DFT results

When CoCuRh₄O₈ in F4̄3m, #216 is calculated with DFT-PBEsol, the density is 7.274 g/cm³, the mean distance to the nearest neighbour is 1.982 Å, the lattice constant a is 8.456 Å, the mean distance from Cu to its 4 nearest neighbours is 1.992 Å and the mean distance from Co to its 4 nearest neighbours is 1.937 Å. We ran DFT-PBE on YGaO₃ in R3̄c, #167 and found that its density is 6.038 g/cm³, its mean distance to the nearest neighbour is 2.039 Å, its lattice constant a is 5.492 Å, its lattice constant c is 13.05 Å and its mean distance from Y to its 3 nearest neighbours is 2.217 Å. We ran DFT-PBE on Ca₃SiGe₅ in R3, #146 and found that its density is 4.031 g/cm³, its mean distance to the nearest neighbour is 2.693 Å, its lattice constant a is 6.984 Å, its lattice constant c is 14.96 Å, its mean distance from Ge to its 3 nearest neighbours is 2.555 Å and its mean distance from Si to its 3 nearest neighbours is 2.490 Å. We ran DFT-PBE on GeHf₄SnN₈ in Pm, #6 and found that its density is 7.730 g/cm³, its mean distance to the nearest neighbour is 2.012 Å, its lattice constant a is 8.144 Å, its lattice constant b is 3.479 Å, its lattice constant c is 8.633 Å and its β of the conventional cell is 116.7 °. When ZrCl₄ in P2/c, #13 is calculated with PBE+D3(BJ), the density is 2.841 g/cm³, the lattice constant b is 7.373 Å, the lattice constant c is 6.194 Å, the β of the conventional cell is 108.7 ° and the mean distance from Zr to its 6 nearest neighbours is 2.497 Å. Experimentally, it has a density of 2.8 g/cm³ (298 K) and a = 6.361, b = 7.407, c = 6.256 Å (X-ray diffraction, on the paper's own axes). We ran DFT-PBE on ordered Ta₀.₂₅Nb₀.₇₅C in Pm3̄m, #221 and found that its density is 9.357 g/cm³, its mean distance to the nearest neighbour is 2.242 Å, its lattice constant a is 4.483 Å, its mean distance from Ta to its 6 nearest neighbours is 2.242 Å and its mean distance from Nb to its 6 nearest neighbours is 2.242 Å. We ran DFT (r2SCAN) on Al4AsN3 in Pm-3m and found that its density is 4.285 g/cm³, its mean distance to the nearest neighbour is 2.217 Å, its lattice constant a is 4.433 Å, its mean distance from N to its 6 nearest neighbours is 2.217 Å and its mean distance from As to its 6 nearest neighbours is 2.217 Å. We ran DFT-PBEsol on Ti₂CrWC₄ in R3̄m, #166 and found that its density is 8.292 g/cm³, its mean distance to the nearest neighbour is 2.107 Å, its lattice constant a is 2.994 Å, its lattice constant c is 29.38 Å, its mean distance from Cr to its 6 nearest neighbours is 2.057 Å and its mean distance from W to its 6 nearest neighbours is 2.152 Å. When Sr2ZrTiO6 in Pmm2 is calculated with DFT-PBE, the density is 4.999 g/cm³, the mean distance to the nearest neighbour is 2.094 Å, the lattice constant a is 4.060 Å, the lattice constant b is 8.034 Å, the lattice constant c is 4.179 Å and the mean distance from Sr to its 8 nearest neighbours is 2.778 Å. When Sn₃PtSe₈ in R3̄m, #166 is calculated with DFT-PBEsol, the density is 6.358 g/cm³, the mean distance to the nearest neighbour is 2.596 Å, the lattice constant a is 7.629 Å, the lattice constant c is 18.39 Å and the mean distance from Se to its 3 nearest neighbours is 2.661 Å. When Mg₁₂As₆BiP in R3̄m, #166 is calculated with DFT-PBEsol, the density is 3.394 g/cm³, the mean distance to the nearest neighbour is 2.660 Å, the lattice constant a is 8.856 Å, the lattice constant c is 21.20 Å, the mean distance from P to its 6 nearest neighbours is 2.663 Å and the mean distance from Bi to its 6 nearest neighbours is 2.832 Å. When YScN2 in P4/mmm is calculated with DFT-PBE, the density is 5.075 g/cm³, the mean distance to the nearest neighbour is 2.361 Å, the mean distance from Sc to its 6 nearest neighbours is 2.366 Å and the mean distance from Y to its 6 nearest neighbours is 2.366 Å. We ran DFT-PBEsol on ZrTiO4 in I41/a and found that its density is 5.293 g/cm³, its mean distance to the nearest neighbour is 1.894 Å, its lattice constant a is 4.947 Å, its lattice constant c is 10.41 Å, its mean distance from Zr to its 4 nearest neighbours is 2.139 Å and its mean distance from Ti to its 4 nearest neighbours is 1.845 Å. As measured, ZrTiO4 (orthorhombic, Pbcn) has a density of 5.15 g/cm³ (theoretical density from unit cell). We ran DFT (r2SCAN) on LaThIr₆B₄ in P6/mmm, #191 and found that its density is 15.56 g/cm³, its mean distance to the nearest neighbour is 2.404 Å, its lattice constant a is 5.477 Å, its lattice constant c is 6.436 Å, its mean distance from Th to its 20 nearest neighbours is 3.173 Å and its mean distance from La to its 20 nearest neighbours is 3.179 Å. We ran DFT-PBEsol on Al6CoNi2 in P-31m and found that its density is 4.636 g/cm³, its mean distance to the nearest neighbour is 2.435 Å, its lattice constant a is 4.809 Å, its lattice constant c is 6.048 Å, its mean distance from Ni to its 6 nearest neighbours is 2.444 Å and its mean distance from Co to its 6 nearest neighbours is 2.433 Å. We ran DFT-PBEsol on WHfS₄ in Imma, #74 and found that its density is 7.080 g/cm³, its mean distance to the nearest neighbour is 2.437 Å, its lattice constant a is 6.591 Å, its lattice constant b is 7.200 Å, its lattice constant c is 9.700 Å and its mean distance from Hf to its 6 nearest neighbours is 2.512 Å.